Simulation summary

- V5Ge3B (P63/mcm), (0001) surface: DFT-r2SCAN surface energy per unit area 2.2 J/m2
- Al5Sr4Na3 (P63/mmc): r2SCAN+rVV10 (remark: with most of the surface rearranged) {0001} Wulff area fraction 47.8 %
- Zr2AsTe2 (R-3m): vdW-DF3-opt2 surface energy of the most stable facet and termination 0.21 J/m2, work function Φ for the most stable facet and termination 5.13 eV
- Pt6Si5(001) slab (P21/m): RPBE surface energy per unit area 1.2 J/m2
- Bi2SeS2 (R3m): r2SCAN+D4 shear modulus G 20 GPa, E 49 GPa
- KCdO3C3N3 (Pnma): r2SCAN+rVV10 E_f -0.8 eV atom⁻¹
- Al2Mn (P4/mmm): DFT-r2SCAN maximum atomic magnetic moment μ_max 2.52 Bohr magnetons, magnetization 0.00 T, magnitude of the spin polarisation of the Fermi-level density of states 0.00 %, E(lowest non-FM order) − E(FM) -27 meV per magnetic atom
- Pd5S2 (C2/c): DFT-r2SCAN bulk modulus B_0 132 GPa
- β-LaSc3(BO3)4 (R32): DFT-HSE06 calculated direct gap E_g^dir 6.50 eV, density 3.80 g/cc, formation energy ΔE_cp relative to the most competing phases -11 meV/atom; vs measured: LaSc3(BO3)4 (phase not stated): density 3.8 g/cm³ (single crystal)
- AlWSi(0001) slab (P3212): DFT (LDA) workfunction 4.6 eV
- LiNO3 (R-3c): r2SCAN+rVV10 for the defects, against the other code's G0W0 band edges p-type pinning energy E_pin(p) − E_VBM(G₀W₀) 3.22 eV, n-type pinning energy below the G0W0 conduction band minimum 1.64 eV
- CoBe15S16 (I-43m): DFT-r2SCAN (remark: the magnetic order is undecided) maximum atomic magnetic moment μ_max 2.30 Bohr magnetons, magnetization 0.07 T, E(lowest non-FM order) − E(FM) -1 meV per magnetic atom
- rock salt CdSe(311) slab: DFT-r2SCAN surface energy per unit area 0.4 J/m2
- Mg2ZnS3 (Fdd2): DFT-r2SCAN bulk modulus B_0 65 GPa
- MoAs2O7 (P21/c): r2SCAN+D4 volume per atom 14 Å³ per atom; vs measured: volume 14.08 Å³/atom (293 K, diffraction)
- Cu63Cr (Fm-3m): DFT-r2SCAN shear modulus G 59 GPa, E 158 GPa